When rhombohedral In$_{4}$GaSb$_{5}$ (No. 160) is calculated with GGA-PBE, the lattice constant a is 4.636 Å, the lattice constant c is 56.78 Å, the density is 5.363 g/cm³, the mean distance to the nearest neighbour is 2.817 Å, the shortest distance from Ga to its first shell of neighbours is 2.702 Å and the longest distance from Ga to its first shell of neighbours is 2.792 Å. We ran r2SCAN+rVV10 on α-Y and found that its density of states within about 0.2 eV of the Fermi level is 1.851 states/eV per atom and its mean Fermi velocity is 2.814 10⁵ m/s. When monoclinic WMoS$_{2}$Se$_{2}$ (No. 8) is calculated with LDA, the hole mass (harmonic mean over directions) is 0.796 m_e. When an ultrathin sheet of In$_{6}$SSe$_{2}$Te$_{6}$ is calculated with PBE+D3(BJ), the density of states within about 0.2 eV of the Fermi level is 0.357 states/eV per atom. When tetragonal SrCaZr$_{2}$O$_{6}$ (No. 123) is calculated with GGA-PBE, the volume is 14 Å³ per atom. When MnFe3Sb8O16 (C222) is calculated with r²SCAN, the magnetic moment is 0.0 μB per atom. When orthorhombic Fe$_{14}$CoNi (No. 65) (-0.5% (001) biaxial strain) is calculated with MACE-MPA-0 (machine-learned potential), the volume is 12 Å³ per atom. When monoclinic Rh$_{2}$NiCu (No. 8) (under uniaxial strain of +1.5% in the [100] direction, other dimensions fixed) is calculated with GGA-PBE, the density of states within about 0.2 eV of the Fermi level is 1.497 states/eV per atom and the mean Fermi velocity is 2.053 10⁵ m/s. We ran rigid-ion Morse (force field) on orthorhombic MgAl$_{2}$O$_{4}$ (No. 74) and found that its volume is 9 Å³ per atom. Experimentally, MgAl2O4 (Fd-3m) has a volume of 9.45 Å³/atom (diffraction). We ran GGA-PBE on B2 RuAl (+1.2% axial strain in the [001] direction) and found that its density is 7.814 g/cm³, its mean distance to the nearest neighbour is 2.605 Å, its shortest distance from Ru to its first shell of neighbours is 2.605 Å, its longest distance from Ru to its first shell of neighbours is 2.605 Å and its mean transverse strain is -0.372 %. Experiment gives unstrained RuAl (B2, Pm-3m) a density of 7.95 g/cm³. We ran GGA-PBEsol on cubic Ba$_{3}$GeS$_{4}$ (No. 221) and found that its density is 4.311 g/cm³, its mean distance to the nearest neighbour is 3.090 Å, its lattice constant a is 6.181 Å and its mean distance from the Ge site to its 6 nearest neighbours is 3.090 Å. When tetragonal LiFeRhF$_{6}$ (No. 102) is calculated with r²SCAN, the largest spin moment on one atom is 3.760 μB. We ran PET-MAD-S 1.6+D3(BJ) (machine-learned potential) on Bi2Sb2S3Te3 (Cm) and found that its shear modulus (Hill average) is 17.01 GPa, its Young's modulus (Hill average) is 42.59 GPa and its Poisson's ratio (Hill average) is 0.252. We ran r²SCAN on B2 HfCo (No. 221) and found that its volume is 16 Å³ per atom. In the lab, HfCo (Pm-3m) shows a volume of 15.84 Å³/atom (diffraction). When hexagonal AlB$_{3}$Sb$_{4}$ (No. 187) is calculated with LDA, the volume is 22 Å³ per atom. We ran GFN1-xTB (tight binding) on tetragonal SnCSi$_{14}$ (No. 111) and found that its bulk modulus is 94 GPa. We ran PW91 on GaAl4P5 (I-4m2) (+1% biaxial strain in the (001) plane) and found that its energy relative to the unstrained cell is 1.638 meV/atom and its mean in-plane stress, positive in tension is 1.246 GPa. We ran GGA-PBE on MnP-type PtSi and found that its bulk modulus is 174 GPa. We ran GGA-PBEsol on tetragonal Sr$_{2}$MnCoO$_{6}$ (No. 123) and found that its density of states within about 0.2 eV of the Fermi level is 0.599 states/eV per atom, its spin polarisation near the Fermi level is 3.17 % and its largest spin moment on one atom is 2.182 μB. When GaBN2 (P3m1) is calculated with GGA-PBEsol, the volume is 9 Å³ per atom. We ran PW91 on α-WO$_{3}$ (No. 129) (+0.75% axial strain in the [001] direction) and found that its energy relative to the unstrained cell is 0.168 meV/atom and its uniaxial stress, positive in tension is 0.742 GPa. When GaP (+2.4% (001) biaxial strain) is calculated with GGA-PBE, the electron effective mass is 0.09 electron masses. Experiment gives GaP (F-43m) an electron mass of 0.25 m_e (n-type, cyclotron mass, B along [100], pulsed-field cyclotron resonance). When tetragonal GeSc$_{2}$Te$_{4}$ (No. 119) is calculated with B3PW91, the computed band gap is 1.1 eV. When monoclinic HfVO$_{4}$ (No. 7) (NSP calculation) is calculated with LDA (remark: doubtful), the density of states within about 0.4 eV of the Fermi level is 0.575 states/eV per atom. We ran CHGNet 0.3.0 (machine-learned potential) on an ultrathin sheet of TaS$_{2}$ (in-plane strain: -0.8%, biaxial) (remark: without LO-TO splitting) and found that its highest zone-center phonon is 333 cm⁻¹. When monoclinic SnSiO$_{4}$ (No. 5) is calculated with HSE06@PBE, the computed band gap is 4.7 eV. When rhombohedral Mn$_{2}$Ni$_{4}$InSb (No. 166) is calculated with GGA-PBE, the density of states within about 0.2 eV of the Fermi level is 0.643 states/eV per atom, the spin polarisation near the Fermi level is -27.96 % and the largest spin moment on one atom is 3.606 μB. When InAlB2N4 (Pm) is calculated with PET-OMat-S (machine-learned potential), the shear modulus (Hill average) is 77.45 GPa, the Young's modulus (Hill average) is 202.7 GPa, the Poisson's ratio (Hill average) is 0.308, the longitudinal speed of sound in a polycrystal is 8.015 km/s, the transverse speed of sound in a polycrystal is 4.220 km/s and the elastic Debye temperature is 642.1 K. We ran GGA-PBEsol on tetragonal Li$_{2}$InAlTe$_{4}$ (No. 82) and found that its density is 4.465 g/cm³, its mean distance to the nearest neighbour is 2.673 Å, its lattice constant a is 6.380 Å, its lattice constant c is 12.17 Å and its mean distance from the Te site to its 4 nearest neighbours is 2.722 Å. We ran GGA-PBEsol on the strontium hafnium ruthenium oxide Sr2HfRuO6 (I4/m) ((100) in-plane biaxial strain of -1%) and found that its volume is 13 Å³ per atom. We ran r²SCAN on reidite (ZrSiO4) (I41/a) (-1% biaxial strain in the (100) plane) (remark: doubtful) and found that its electron effective mass is 3.80 electron masses. We ran PBE0 on wurtzite GaAs (at p = 1 GPa) and found that its computed smallest direct gap is 1.561 eV. As measured, GaAs (F-43m) at ambient pressure has a band gap of 1.35 eV (direct).